{"compound": "amorphous InGaZnO4", "system": "O atom (neighbours Ga at 1.86 Å (which has 5 O), Ga at 1.88 Å (5 O), Zn at 1.89 Å (4 O); 2.9 Å from the defect) at an O vacancy holding one H (charge -1; as H on metal; the missing O was bonded to 1 In, 2 Ga and 1 Zn; nearest metals Zn at 1.8 Å, Ga at 2.2 Å, Ga at 2.4 Å, In at 2.5 Å and Ga at 2.9 Å)", "method": "r2SCAN", "remark": "such values missed their lab check; a learned potential made the glass; it may ionize in a larger cell; metals trap two of the electrons, and in HSE06 such forms are almost never as stable as charge +1; includes a lasting rearrangement of the glass", "electric quadrupole coupling constant C_Q of the O-17 nucleus [MHz]": 3.95, "asymmetry parameter of the nuclear quadrupole interaction": 0.31}
{"compound": "RuH(PF₃)₂⁻ formation by electron attachment to gas-phase RuH₂(PF₃)₂ with loss of a neutral hydrogen atom", "method": "B2GP-PLYP-D3(BJ)//ωB97X-D3(BJ)", "remark": "not checked against measurements", "thermodynamic threshold energy at 0 K [eV]": 0.43}
{"compound": "Pt2Mo-type VNi₂", "method": "PBEsol", "unit-cell edge length a [Å]": 2.4956, "lattice constant b [Å]": 3.5206, "unit-cell parameter c [Å]": 7.505, "lab value": "a = 2.559, b = 3.549, c = 7.641 Å (diffraction, on the paper's own axes)"}
{"compound": "wurtzite GaN with Zn on 16.7% of the cation sites and Nb on 8.33% of the cation sites", "system": "stress-free, one quasi-random Ga36Zn8Nb4N48 cell", "method": "r²SCAN+rVV10", "mean Z*_⊥(Ga), perpendicular to c [e]": 2.72, "mean BEC of Ga along c [e]": 2.83, "mean Z*_⊥(Zn), perpendicular to c [e]": 1.91, "mean BEC of Zn along c [e]": 2.10, "mean Z*_⊥(Nb), perpendicular to c [e]": 3.93, "mean BEC of Nb along c [e]": 4.52}
{"compound": "a-InGaZnO (In:Ga:Zn = 5:1:6)", "system": "Zn atom (bonded to 4 O at 1.93 to 2.04 Å), sample 4, generated by quenching, no defect introduced", "method": "LAK on r²SCAN geometries", "remark": "such values missed their lab check; a learned potential made the glass", "zinc-67 quadrupolar coupling C_Q [MHz]": -20.0}
{"compound": "Ge-doped m-ZrO₂ (P21/c), 6.25 cat% Ge", "system": "fully relaxed Zr₃₀Ge₂O₆₄ supercell, one special quasi-random structure", "method": "LDA", "⟨ε^S⟩, static relative permittivity": 19.4, "smallest principal static relative permittivity, strain-clamped": 16.2, "intermediate principal static dielectric constant at constant strain": 19.9, "greatest principal value of the static relative permittivity tensor at zero strain change": 21.9}
{"compound": "bare Si(100), with buckled dimers (p(2×2))", "system": "Si atom (bonded to 2 F, and to 2 Si of the surface) of intact adsorbed SiF2, coverage 0.85 per nm²", "method": "PBEsol ΔSCF on r²SCAN+rVV10 geometries", "remark": "not checked against measurements", "Si 2p3/2 binding energy shift relative to Si bonded to 2 F in gas-phase SiF₂ [eV]": -3.76}
{"compound": "cubic diamond (carbon)", "system": "O_C–N_C complex, most stable configuration of each charge state", "method": "DD-r²SCAN", "relaxation volume for q = -1, E_F at the VBM [Å³]": 4.4, "relaxation volume in charge state -1 with the Fermi level at the conduction band minimum [Å³]": 3.5, "lowest (most negative or least positive) strain derivative of the formation energy among defect orientations, (001) biaxial tension, charge state -1, Fermi level at the valence band maximum [meV/%]": -320, "(dE_f/dε_∥)_max over orientations, (001) biaxial strain, tension positive, q = -1, E_F = E_VBM [meV/%]": -47, "strain sensitivity of the defect formation energy under [110] uniaxial tensile stress, signed minimum over orientations (q = -1, Fermi level at VBM) [meV/%]": -164, "upper limit over orientations of the formation energy vs. tensile strain slope, uniaxial stress along [110], charge -1, Fermi energy at the valence band edge [meV/%]": 118}
{"compound": "aminated monoclinic HfO2(001), with 3.8 bridging NH2 and 3.8 bridging OH per nm²", "system": "reaction aniline → NHPh* + H* (by N-H scission), 1.06 nm² cell", "method": "HSE06-D3(BJ)//r²SCAN+rVV10", "remark": "r2SCAN+rVV10 missed its lab check on barriers; the slab has a lower form", "E_TS − E_IS, with the adsorbed state as initial state (IS) [eV]": 0.87, "apparent barrier (transition state vs. separated reactants) [eV]": -0.23}
{"compound": "the (21-34) twin boundary in hcp Os", "method": "r2SCAN", "min. Os-Os interatomic distance, d_min [Å]": 2.46}
{"compound": "the gas-phase reaction Co(EtCp)2 → Co + [CH3][CH2][C]1[CH][CH][CH][CH]1[CH]1[CH][CH][CH][C]1[CH2][CH3]", "method": "ωB97M-V//PBE0-D3(BJ)", "remark": "not checked against measurements; a ground state's spin is unsure", "ΔH_r(T = 298 K) [kJ/mol]": 378.0}
{"compound": "entrance-channel complex of the gas-phase MoO₂Br₂ + SiH(OSiH₃)₃ → MoH(O)₂Br + SiBr(OSiH₃)₃ reaction", "system": "singlet; second reactant: a molecular model of a hydride; surface modeled: silica", "method": "ωB97M-V//ωB97X-D3(BJ)", "remark": "not checked against measurements", "298 K enthalpy referenced to the isolated reactants [kJ/mol]": -30.2}
{"compound": "Si_3≡Si• defect near the interface of the HfO₂/SiO₂/Si(001) stack", "system": "0.4 Å into the Si from interface 1, the upper (001) face of Si against SiO2, total charge 0, reaction: Si-H → bare Si + H in a nearby bond", "method": "HSE06 + transition-state theory with a kT/h prefactor", "remark": "one path at one site in one model; the products have a lower arrangement; this method missed its lab check", "log10 of the ZPE-corrected reverse rate constant in s⁻¹ at 125 °C": 4.9, "log10 of the ZPE-corrected reverse rate constant in s⁻¹ at 400 °C": 8.4}
{"compound": "a-Al₂O₃ (7.2 OH/nm²)", "system": "reaction [C6H6N]* + W(CO)6 → [C6H6N]W(CO)5* + CO at a full inhibitor layer of aniline (bound by aniline + OH* → C6H6N* + H2O; 4.5 per nm²), less one molecule per cell,, at a gas pressure of 10 Pa, in a 1.11 nm² simulation cell", "method": "transition-state theory on r²SCAN+rVV10", "remark": "not checked against measurements; one patch of a glass that a learned potential made; the slab has a lower form; with estimated vibrations", "Arrhenius activation energy of the reaction from the adsorbed state at 250 °C [eV]": 1.82, "log10(ν / s⁻¹) of the reaction out of the adsorbed state at 250 °C": 12.1, "lg(k/s⁻¹) for the reaction starting from the adsorbed state, 250 °C": -5.4, "base-10 logarithm of the reverse rate coefficient in s⁻¹ at 250 °C": 4.8, "log10 of the reactive sticking coefficient at 250 °C": -18.4}
{"compound": "Ru(0001), with a quarter layer of O in hcp hollows (2×2)", "system": "Cl atom (in Cl3MoO; bonded to Mo) of reacted MoOCl4 (split into Cl3MoO (on O and Ru) and Cl (on Ru)), coverage 0.99 per nm²", "method": "r²SCAN+rVV10", "remark": "other products may be lower", "interatomic distance between bonded Cl and Mo atoms [Å]": 2.30, "height relative to the topmost heavy atom of the surface before adsorption [Å]": 3.2}
{"compound": "wurtzite aluminium nitride", "system": "Hᵢ–O_N complex, most stable configuration of each charge state", "method": "r2SCAN", "remark": "not checked against measurements", "relaxation volume in charge state 0 [Å³]": 2.4, "slope of the defect formation energy versus biaxial strain in the (001) plane (tensile positive) for charge state 0 [meV/%]": -2, "formation energy change per unit tensile strain under [100] uniaxial stress, defect charge 0 [meV/%]": -1}
{"compound": "model structure 3 for the SiO₂-on-Si(001) system", "system": "Si atom (bonded to 2 O at 1.65 to 1.66 Å and 2 Si at 2.31 to 2.35 Å; 0.7 Å from the defect's centre; 0.9 Å into the Si from the interface) at a regular Si-Si bond with added F (charge -1; 0.4 Å into the Si from the interface) in a stack", "method": "r²SCAN ΔSCF on HSE06 geometries", "remark": "atoms' shifts narrowly missed their lab check; one small model of the interface; the passivant doesn't stay bonded at the defect; the named bond stays whole, and another breaks; the frozen core made Si's shifts 12% too large in test molecules", "Si 2p binding energy minus its mean over interior atoms of the silicon without the defect [eV]": 1.37}
{"compound": "Rb–Cs pair (neutral atoms, isolated)", "system": "zero of energy at infinitely separated atoms, lowest electronic state obtained", "method": "scalar-relativistic LDA", "remark": "not checked against measurements", "interatomic potential energy U(r) at r = 0.35 Å [eV]": 7964.5, "interatomic potential energy U(r) at r = 0.4 Å [eV]": 5458.2, "interatomic potential energy U(r) at r = 0.45 Å [eV]": 3885.7, "interatomic potential energy U(r) at r = 0.5 Å [eV]": 2875.8, "interatomic potential energy U(r) at r = 0.6 Å [eV]": 1679.1, "interatomic potential energy U(r) at r = 0.7 Å [eV]": 1000.2}
{"compound": "gaseous MoO2Cl(OEt)", "system": "name: chloro(ethoxo)dioxomolybdenum", "method": "binary-encounter-Bethe (BEB) theory on Hartree-Fock orbitals with an ωB97M-V threshold", "remark": "not checked against measurements; Hartree-Fock's electronic state may differ from DFT's", "maximum total ionisation cross section by electron impact [Å²]": 14.9, "electron energy E_max at peak ionization cross section [eV]": 89}
{"compound": "β-Si₃N₄(0001) termination carrying 6.0 NH₂ + 6.0 NH per nm²", "system": "surface N atom (bonded to H, N and 2 Si; donating an H bond to N; 1.4 Å below the adsorbate-free surface's top heavy atom) beside reacted XeF2 (split into Xe (with no bond to the surface), F (with no bond to the surface) and F (on Si)), adsorption density 0.67 nm⁻²", "method": "r²SCAN on r²SCAN+rVV10 geometries", "remark": "other products may be lower", "N Bader charge (ground state) [e]": -1.40, "Bader charge on N in the core-hole state, including the charge of the hole [e]": -1.18}
{"compound": "outward diffusion of O at the Si-terminated C54-TiSi2(111) surface", "system": "axes a < b < c, 1.5 O atoms/nm², from its most stable site up to 2.15 Å deep to that on the surface", "method": "RPBE + harmonic transition-state theory on rescaled rev-vdW-DF2 geometries and vibrations", "remark": "not checked against measurements; the clean surface is partly reconstructed", "base-10 logarithm of the rate constant in s⁻¹ at 200 °C": 12.1, "base-10 logarithm of the rate constant in s⁻¹ at 300 °C": 12.3, "base-10 logarithm of the rate constant in s⁻¹ at 400 °C": 12.4}
{"compound": "gas-phase electron-impact dissociative ionization e + CrO₂F₂ → CrOF₂⁺ + O + 2e", "method": "ωB97M-V//ωB97X-D3(BJ)", "remark": "not checked against measurements; unsure, as CCSD(T) disagrees; the double hybrid and the other functionals disagree", "thermodynamic threshold energy at 0 K [eV]": 14.79}
{"compound": "an extra Cu atom in amorphous TeO2", "system": "charge -1, Fermi level at mid-gap, mean over cells' lowest sites", "method": "PBEsol on r²SCAN geometries", "remark": "not checked against measurements; a learned potential made the glass", "solution energy relative to bulk Cu [eV]": 0.96, "solution energy relative to an isolated Cu atom [eV]": -3.11}
{"compound": "surface V_Hf on HfSi(110) (FeB prototype, Hf/Si termination)", "system": "unreconstructed", "method": "r2SCAN", "remark": "this method missed its lab check on pure metals' adatoms; a lower path may exist; another, rearranged cut of this plane is lower; this ideal face wouldn't be stable in equilibrium", "hopping barrier across [001] [eV]": 4.39}
{"compound": "gaseous WI3", "system": "name: tungsten triiodide", "method": "binary-encounter-Bethe (BEB) theory on Hartree-Fock orbitals with an ωB97M-V threshold", "remark": "not checked against measurements; Hartree-Fock's electronic state may differ from DFT's", "k_ion (Maxwellian electrons, k_BT = 2 eV) [m³/s]": 1.2e-15, "k_ion (Maxwellian electrons, k_BT = 3 eV) [m³/s]": 7.7e-15, "k_ion (Maxwellian electrons, k_BT = 5 eV) [m³/s]": 4.2e-14, "k_ion (Maxwellian electrons, k_BT = 10 eV) [m³/s]": 1.8e-13}
{"compound": "m-ZrO₂ (100) slab in vacuum (P21/c, 3 cation layers)", "system": "without adsorbed species", "method": "r²SCAN+rVV10", "remark": "not checked against measurements", "mean d(M–O_2c) on the lower-E_vac face [Å]": 1.99, "average Bader charge of 2-fold cation-coordinated oxygen at the lower-vacuum-level surface [e]": -1.27, "mean d(M–O_3c) on the lower-E_vac face [Å]": 2.17, "average Bader charge of 3-fold cation-coordinated oxygen at the lower-vacuum-level surface [e]": -1.36}
{"compound": "the aqueous cleavage of the Si-N bond of Si(NH2)2F-NHSiH3 (a cluster model of silicon nitride) by H3PO4", "system": "1 further explicit water, etchant at 1 mol/L, associative path", "method": "ωB97M-V/SMD//B3LYP-D4", "remark": "this method missed its lab check; probably overstates the barrier, as another protonated group would leave first; ωB97M-V's Si-N barriers are far below those from measured etch rates", "ΔG‡(25 °C, largest rise from reactants or any earlier minimum) [kJ/mol]": 28.2, "base-10 logarithm of the per-bond Eyring rate in s⁻¹ at 25 °C and an etchant concentration of 1 mol L⁻¹": 7.9}
{"compound": "one added water molecule (whole or as two hydroxyls) in amorphous In-Ga oxide (In:Ga = 1:5)", "system": "at a site beside a void where it rests at charge 0 as two hydroxyls, with O bonded to Ga at 1.85 Å, Ga at 2.17 Å, and O bonded to Ga at 1.87 Å, Ga at 1.94 Å", "method": "HSE06 (relaxed in HSE06)", "remark": "a learned potential made the glass; not checked against measurements, and a related check on crystals missed; one site in one model", "E(2 OH) − E(intact molecule) [eV]": -0.11}
{"compound": "bare Cu(111) surface", "system": "inhibitor layer of ethanethiol (bound by EtSH → C2H5S* + ½ H2), 1.48 nm² periodic slab, molecular surface concentration 0.7 nm⁻²", "method": "r²SCAN+rVV10", "average sulfur–copper distance for the bonds that attach the adsorbate to the surface [Å]": 2.38, "mean q_B of the largest adsorbed fragment of each molecule [e]": -0.35, "μ_cell(inhibited) − μ_cell(uninhibited), positive for the positive end outward [e Å]": 0.33}
{"compound": "gaseous octamethylcyclotetrasiloxane (OMCTS)", "system": "Si atom (bonded to 2 O and 2 C; one of 4 alike), isolated molecule", "method": "r²SCAN on r²SCAN+rVV10 geometries", "Si Bader charge (ground state) [e]": 3.03, "Bader charge on Si in the core-hole state, including the charge of the hole [e]": 2.62}
{"compound": "bare W(110)", "system": "inhibitor layer of diethyl disulfide (bound by Et2S2 → 2 C2H5S*), 1.48 nm² cell, 0.7 molecules per nm²", "method": "r²SCAN+rVV10", "average sulfur–tungsten distance for the bonds that attach the adsorbate to the surface [Å]": 2.43, "mean q_B of the largest adsorbed fragment of each molecule [e]": -0.61, "μ_cell(inhibited) − μ_cell(uninhibited), positive for the positive end outward [e Å]": 0.94}
{"compound": "Cl substituting for Co at the coincidence interface of Si-terminated CoSi2(111) with Ti(0001)", "system": "one solute atom per 0.86 nm², matched at 7:12 surface cells, rotated by 10.9°, Ti strained by -2.2% and -2.2%", "method": "RPBE", "remark": "not checked against measurements; an idealized interface, with no sites tried inside the Ti; the partner has distorted; a lower, rearranged form isn't counted; the interface was relaxed in a higher electronic state", "energy change on moving the solute from a substitutional site in bulk CoSi₂ to the most stable segregation site [eV]": -0.65}